Simulation summary

NaBrCl2 [R-3m] by GGA-PBEsol (remark: doubtful) -> c-axis length 11.55 Å
Cu₂GaBTe₄ [#82], uniaxial [100] strain of -1% by r²SCAN -> c-axis length 11.48 Å, D_calc 6.122 g cm⁻³, mean nearest-neighbor separation 2.412 Å, minimum distance from Ga to its nearest neighbors 2.628 Å, first-shell Ga bond distance (max.) 2.629 Å, mean strain normal to the load axis 0.332 %
LaTaNbPt₂ intermetallic [#119] by r²SCAN (remark: doubtful) -> c-axis length 11.65 Å
ordered Mg₀.₂₅Cd₀.₇₅S [#160], (101̄0) biaxial strain, ε = -4.5% by HSE -> c-axis length 38.56 Å, D_calc 4.293 g cm⁻³, mean nearest-neighbor separation 2.475 Å, minimum distance from Mg to its nearest neighbors 2.402 Å, first-shell Mg bond distance (max.) 2.487 Å, out-of-plane strain ε⊥ for the (101̄0) orientation 4.833 %
KAg₂SbSe₄ [#121], (100) biaxial strain, ε = +1% by r²SCAN -> c-axis length 9.103 Å, D_calc 4.926 g cm⁻³, mean nearest-neighbor separation 2.626 Å, minimum distance from K to its nearest neighbors 3.360 Å, first-shell K bond distance (max.) 3.360 Å, out-of-plane strain ε⊥ for the (100) orientation -0.994 %
YIr2B2 [Fddd] by r²SCAN (remark: doubtful: two programs disagree under PBEsol) -> c-axis length 10.79 Å [measured: a = 5.751, b = 9.247, c = 10.832 Å (diffraction, on the paper's own axes)]
beryllium mercury zinc selenide BeHg₂Zn₂Se₅ [#119], uniaxial [100] strain of -1.2% by HSE -> c-axis length 29.73 Å, D_calc 6.480 g cm⁻³, mean nearest-neighbor separation 2.450 Å, minimum distance from Zn to its nearest neighbors 2.455 Å, first-shell Zn bond distance (max.) 2.470 Å, mean strain normal to the load axis 0.347 %
BSi₂As [#122], (100) biaxial strain, ε = -0.5% by HSE -> c-axis length 9.979 Å, D_calc 3.673 g cm⁻³, mean nearest-neighbor separation 2.108 Å, minimum distance from Si to its nearest neighbors 2.017 Å, first-shell Si bond distance (max.) 2.017 Å, out-of-plane strain ε⊥ for the (100) orientation 0.308 %
gold bismuth sulfide Au₃BiS₄ [#121] by r²SCAN (remark: doubtful: two programs disagree under PBEsol) -> c-axis length 11.48 Å
CsO4I [I41/amd] by HSE (remark: doubtful: two programs disagree under PBEsol) -> c-axis length 14.83 Å
AcHgO₆I [#149], (101̄0) biaxial strain, ε = +2% by r²SCAN -> c-axis length 5.224 Å, D_calc 7.514 g cm⁻³, mean nearest-neighbor separation 2.011 Å, minimum distance from Ac to its nearest neighbors 2.522 Å, first-shell Ac bond distance (max.) 2.588 Å, out-of-plane strain ε⊥ for the (101̄0) orientation -2.222 %
Sc2ZnGeN4 [I-4], +2.4% biaxial strain in the (110) plane by r²SCAN -> c-axis length 9.576 Å, D_calc 4.473 g cm⁻³, mean nearest-neighbor separation 1.967 Å, minimum distance from N to its nearest neighbors 1.891 Å, first-shell N bond distance (max.) 2.135 Å, out-of-plane strain ε⊥ for the (110) orientation -2.202 %